Calculated properties

stannic oxide in I4$_1$/amd, No. 141, in the TiO$_2$ lattice by LDA (remark: without LO-TO splitting) → highest zone-center phonon frequency 1023 cm-1; vs measured: unstrained SnO2 (P42/mnm): highest zone-centre phonon 781 cm⁻¹ (Raman)
BaSnHf$_2$O$_6$ in P4/mmm, No. 123 by PBE+U (remark: doubtful) → hole mass (harmonic mean over directions) 1.438 m_e
Li$_2$TaAsO$_6$ in R3, No. 146, in the Li$_2$TaNbO$_6$ lattice by vdW-DF → mean electron effective mass 0.64 m_e
LiCdPO$_4$ in I-4, No. 82, under biaxial strain of -1.6% in the (110) plane by GGA-PBE → lattice constant c 7.485 Å, density 3.750 g/cm³, mean distance to the nearest neighbour 1.712 Å, shortest distance from Cd to its first shell of neighbours 2.221 Å, longest distance from Cd to its first shell of neighbours 2.225 Å, strain normal to the (110) plane 1.692 %
Sc2InGaO6 in P-3m1 by GGA-PBEsol → volume 12 Å³/atom
niobium(IV) selenide, isolated sheet, +1.2% in-plane biaxial strain by GGA-PBE → work function 5.6 eV
SnGePCl, isolated sheet by HSE03 → ionization energy 5.7 eV
AlBN$_2$ in Pmm2, No. 25, at p = 1.5 GPa by r2SCAN+rVV10 → volume 10 Å³/atom
SnSSe, isolated sheet by HSE06@PBE → electron affinity 5.1 eV
Ba$_2$TiPbO$_6$ in Fm-3m, No. 225, under biaxial strain of -2.4% in the (001) plane by GGA-PBE → theoretical smallest direct gap 1.960 eV
mawbyite (H$_2$PbFe$_2$As$_2$O$_{10}$), ferromagnetic by HSEsol → theoretical band gap 3.0 eV
ordered In$_{0.25}$Ga$_{0.75}$N in P3m1, No. 156 by SevenNet-l3i5 (machine-learned potential) → formation energy -0.3 eV/atom
VTa$_2$C$_3$ in P-3m1, No. 164 by rev-vdW-DF2 → density of states within about 0.2 eV of the Fermi level 0.421 states/eV per atom
NiCoO$_2$ in R-3m, No. 166 by r²SCAN → mean Fermi velocity 4.035 10⁵ m/s
PAsO$_4$ in Pnma, No. 62, under biaxial strain of -1.6% in the (001) plane by rev-vdW-DF2 → mean electron effective mass 1.15 m_e
Pt$_6$GeSi$_2$ in P31m, No. 157, under biaxial strain of +2.25% in the (0001) plane by GGA-PBEsol (remark: doubtful: the cell's symmetry or starting geometry may have kept it from a lower structure) → density of states within about 0.2 eV of the Fermi level 0.183 states/eV per atom, energy relative to the unstrained cell 6.257 meV/atom, mean in-plane stress, positive in tension 3.369 GPa
CaPb3I8, sheet, +3% biaxial strain in its plane by HSE06@PBE → theoretical band gap 3.3 eV
Ti2Ru4PtAl3 in R3m by PET-OMat-S (machine-learned potential) → volume 14 Å³/atom
t-zirconium oxide, under biaxial strain of -1.5% in the (001) plane by GGA-PBE (remark: without LO-TO splitting) → highest zone-center phonon frequency 653 cm-1; vs measured: unstrained ZrO2 (tetragonal, P42/nmc): highest zone-centre phonon 648 cm⁻¹ (powder, Raman spectroscopy)
Sc$_5$AlN$_6$ in C2/m, No. 12, +1% uniaxial deformation along [100] by MACE-MPA-0 (machine-learned potential) → energy relative to the unstrained cell 1.176 meV/atom, uniaxial stress, positive in tension 3.380 GPa
Al$_3$Ta$_3$N$_8$ in P-6, No. 174, at p = 5 GPa by LDA → mean electron effective mass 0.80 m_e
cubic diamond (carbon) by HSE → theoretical band gap 5.3 eV; vs measured: band gap 5.47 eV (diamond II)
NbNiAl$_2$ in Fm-3m, No. 225 by MACE-MPA-0 (machine-learned potential) → lowest optical phonon at the zone centre (negative if imaginary) 122.4 cm⁻¹
HfWTi$_2$O$_8$ in Cmmm, No. 65, -3% uniaxial deformation along [100] by r²SCAN → lattice constant a 6.409 Å, lattice constant b 6.652 Å, lattice constant c 6.176 Å, density 7.392 g/cm³, mean distance to the nearest neighbour 1.963 Å, shortest distance from O to its first shell of neighbours 1.939 Å